When Ni5Si [No. 65] (+1.6% biaxial strain in the (001) plane, other dimensions held) is calculated with DFT (PBEsol), the magnetic moment is 0.13 Bohr magnetons per atom.

We ran MACE-MPA-0+D3(BJ) (machine-learned potential) on H3PS4 [No. 8] and found that its ΔE_f is -0.26 eV per atom.

We ran DFT (PBEsol) on Pb4CdS3Se2 [No. 139] (+1.2% uniaxial strain along [001]) and found that its ΔE vs. the undeformed cell is 1.271 meV per atom and its uniaxial stress (tension positive) is 1.340 GPa.

We ran DFT (PBEsol) on PuSb [No. 225] and found that its magnetic moment is 2.50 Bohr magnetons per atom. Experimentally, it has a saturation moment per atom of 0.34 μB (single crystal, 5 K, SQUID magnetization).

When ZrVSe4 [No. 10] is calculated with SCAN, the density of states within about 0.2 eV of the Fermi energy is 0.334 states/eV per atom, the spin polarization ratio near the Fermi energy is 61.86 % and the maximum atom-resolved spin moment is 1.493 Bohr magnetons.

When C8H10P2 [No. 14] (at 2 GPa) is calculated with r2SCAN+D3(BJ), the cell volume per atom is 9.3 Å3/atom.

When Ni4Au3 [No. 139] (spins ferromagnetic) is calculated with DFT (PBEsol), the magnetic moment is 0.29 Bohr magnetons per atom.

When TaRe2S2Se4 [No. 156] is calculated with SevenNet-l3i5 (machine-learned potential) (remark: doubtful: it includes the strain energy of another functional's geometry), the ΔE_f is -0.40 eV per atom.